First-principles data

Formula  Space group  Functional  Remark  Heat of formation [eV per atom]  expt.
Y3AlO  Pm-3m  HSE06  doubtful: it includes the strain energy of another functional's geometry  -1.5  -
YHf2TaO8  I-4m2  r2SCAN  -  -3.3  -
Cs2RbIrO6  Fm-3m  r2SCAN  -  -1.1  -
Pb2CdI6  P-31m  rev-vdW-DF2  -  -1.0  -
LaY2Rh3C6  C2  LDA  doubtful: it includes the strain energy of another functional's geometry  -0.3  -
TiCu  Cmmm  LDA  doubtful: it includes the strain energy of another functional's geometry  -0.1  TiCu (P4/nmm): formation enthalpy = -22.25 kJ/mol (calorimetry)
Mg4CdO5  C2/m  HSE06  doubtful: it includes the strain energy of another functional's geometry  -2.4  -
Sr2Mo4SiGe3C2  I4mm  rev-vdW-DF2  doubtful: it includes the strain energy of another functional's geometry  -0.2  -
NbCu2  Immm  r2SCAN  -  0.1  -
Na2ZnSnSTe3  Cm  optB88-vdW  doubtful: it includes the strain energy of another functional's geometry  -0.6  -
SrLa2AlC  P4/mmm  HSE06  -  0.0  -
Ca3Y2LuRh6  Cmmm  BEEF-vdW  -  -0.7  -
Nb3Co2Mg3  P-62m  LDA  doubtful: it includes the strain energy of another functional's geometry  0.1  -
SrPbHgO2ICl  Cm  optB88-vdW  doubtful: it includes the strain energy of another functional's geometry  -1.7  -
V4Ta  R-3m  PET-MAD-S 1.6 (machine-learned potential)  -  0.0  -
MgLu2SiO6  R-3  BEEF-vdW  -  -3.1  -
SrGeV2O8  C2/m  r2SCAN  -  -2.6  -
MoTaC2  P3m1  LDA  -  0.0  -
AgCu2SbSe4  I-42m  PET-MAD-S 1.6 (machine-learned potential)  -  -0.2  -
ZrIn6  Fm-3m  AM05  -  -0.1  -
MgZn4Te5  I-4m2  vdW-DF2  -  -0.6  -
SnB2O3Cl2  P31m  SevenNet-l3i5 (machine-learned potential)  doubtful: it includes the strain energy of another functional's geometry  -1.6  -
TiIn  Pmma  r2SCAN  -  -0.2  -
CsRbBi2S4  C2  PET-OMat-S (machine-learned potential)  -  -0.7  -
Rb2Cs2Zn4As3P  Cm  r2SCAN  -  -0.6  -
I4BrF3  Imm2  HSE06+D3(BJ)  -  -0.8  -
Mg4Cu4Sn3Sb  P-43m  PET-OMAD-S (machine-learned potential)  -  -0.2  -
Mg2CoSn  P63/mmc  r²SCAN+rVV10  -  0.0  -
Mg2NiCu  Fm-3m  PET-OMat-S (machine-learned potential)  -  -0.1  -
CsSrH2F  P4/mmm  PBEsol  -  -1.4  -
TaSe2H  R3m  LDA  -  -0.8  -
Zr2NbCo6Sn3  Immm  r²SCAN+rVV10  -  -0.4  -